Calculated properties

Calculations on KZn2RhSe4 (space group P-3m1) (start: r²SCAN) with GW (G₀W₀@r²SCAN) yield a theoretical band gap of 1.93 eV. With HSE06 with spin-orbit coupling, we obtain for cubic NbAu$_{3}$Te$_{4}$ (space group P$\bar{4}$3m) a theoretical band gap of 1.46 eV. With r²SCAN+rVV10, we obtain for monoclinic PtCs$_{2}$Te$_{2}$S (space group P2$_{1}$/m) a theoretical band gap of 0.70 eV. With GW (G₀W₀@r²SCAN), we obtain for orthorhombic strontium metaplumbate (start: r²SCAN) a theoretical band gap of 1.57 eV. As measured, it has a band gap of 1.76 eV (optical). With r²SCAN, we obtain for rhombohedral Ga$_{2}$Ir$_{5}$Sr$_{2}$ (space group R$\bar{3}$m) a theoretical band gap of 0.00 eV. With r²SCAN, we obtain for orthorhombic Ga$_{13}$Tb$_{4}$ (space group Cmmm) (remark: 4f levels left out) a theoretical band gap of 0.00 eV. With HSE06, we obtain for AlTaN2 (space group P63/mmc) a theoretical band gap of 1.63 eV. With HSE06, we obtain for Cu2GaAlS4 (space group I-4) a theoretical band gap of 2.61 eV. Calculations on triclinic Y$_{4}$Si$_{9}$ (space group P1) with r²SCAN+rVV10 yield a theoretical band gap of 0.00 eV. Calculations on Ga2TeSe (space group Pmma) with HSE06+D3 yield a theoretical band gap of 0.92 eV. Experimentally, GaTe0.5Se0.5 (alloy, monoclinic, C2/m) has a band gap of 1.8 eV (nanostructure, photoluminescence). With HSE06, we obtain for orthorhombic GaZnPS (space group Pmn2$_{1}$) a theoretical band gap of 2.76 eV. Calculations on triclinic InBe$_{8}$Zn$_{3}$Te$_{12}$ (space group P1) with HSE06 yield a theoretical band gap of 0.92 eV. With HSE06, we obtain for monoclinic SnPbP$_{4}$N$_{8}$ (space group Pc) a theoretical band gap of 3.67 eV. With r²SCAN, we obtain for Pd11Sb2As2 (space group Fd-3m) a theoretical band gap of 0.00 eV. Calculations on monoclinic Sn$_{8}$Zn$_{8}$Cu$_{16}$OTe$_{7}$Se$_{24}$ (space group Cm) with HSEsol yield a theoretical band gap of 0.44 eV. Calculations on cubic Be$_{49}$C$_{17}$N$_{10}$ (space group F$\bar{4}$3m) with r²SCANh yield a theoretical band gap of 2.44 eV. With HSE06+D3, we obtain for SiTe2 (space group P21/c) a theoretical band gap of 0.98 eV. Calculations on orthorhombic Hf3EuN5 (space group #63) with r²SCAN yield a theoretical band gap of 0.00 eV. With HSE06, we obtain for tetragonal YMg$_{3}$AsO$_{16}$S$_{3}$ (space group P$\bar{4}$m2) a theoretical band gap of 6.84 eV. Calculations on rhombohedral AlMg$_{15}$Te$_{8}$Se$_{8}$ (space group R3m) with HSEsol yield a theoretical band gap of 1.17 eV. Calculations on triclinic YNaP2S6 (space group #2) with HSE06 yield a theoretical band gap of 3.57 eV. Calculations on triclinic ordered K$_{0.25}$Na$_{1.75}$BaMgP$_{2}$O$_{8}$ (space group P1) with HSE06 yield a theoretical band gap of 6.93 eV. Calculations on monoclinic rubidium bichromate (space group C2/c) with DD-r²SCANH with spin-orbit coupling yield a theoretical band gap of 6.33 eV. With G0W0 with spin-orbit coupling, we obtain for TlPSeS2 (space group Immm) a theoretical band gap of 2.53 eV. Calculations on orthorhombic TcMo$_{2}$Ge$_{3}$Si$_{3}$ (space group Pnma) with r²SCAN yield a theoretical band gap of 0.00 eV. With r²SCAN, we obtain for rhombohedral ZrMg$_{22}$Nd$_{6}$ (space group R3m) (no spin) (remark: 4f levels left out) a theoretical band gap of 0.00 eV. With an optimally tuned hybrid with spin-orbit coupling, we obtain for β-zinc tetraborate a theoretical band gap of 9.45 eV. Calculations on BeGe3N3F5 (space group P-31m) with DD-RSH-CAM with spin-orbit coupling yield a theoretical band gap of 3.91 eV. Calculations on trigonal Si$_{3}$PH (space group P3m1) with HSE06 yield a theoretical band gap of 1.52 eV. With r²SCAN+rVV10, we obtain for hexagonal Nb$_{4}$HSe$_{8}$ (space group P6$_{3}$/mmc) a theoretical band gap of 0.05 eV. Calculations on cubic Bi$_{13}$O$_{20}$ (space group P23) with HSE06 yield a theoretical band gap of 1.76 eV. Calculations on rhombohedral WTeO$_{6}$ (space group R$\bar{3}$) with r²SCAN+U yield a theoretical band gap of 2.50 eV.